Q: What does PET-OMat-S (machine-learned potential) give for the Ir-Co compound IrCo6 (#148)?
A: The mean atomic volume is 11.5 A^3/atom.

Task: estimate the PBE result for face-centered cubic Co.
Answer: mean atomic volume 10.8 A^3/atom
Experimentally, it has a volume of 11.17 Å³/atom (diffraction).

Q: What does rev-vdW-DF2 give for the Be-Fe-Co compound BeFeCo2 (#225)?
A: The mean atomic volume is 9.9 A^3/atom.

Task: estimate the PBE result for SrGeMoO6 (P312).
Answer: mean atomic volume 13.8 A^3/atom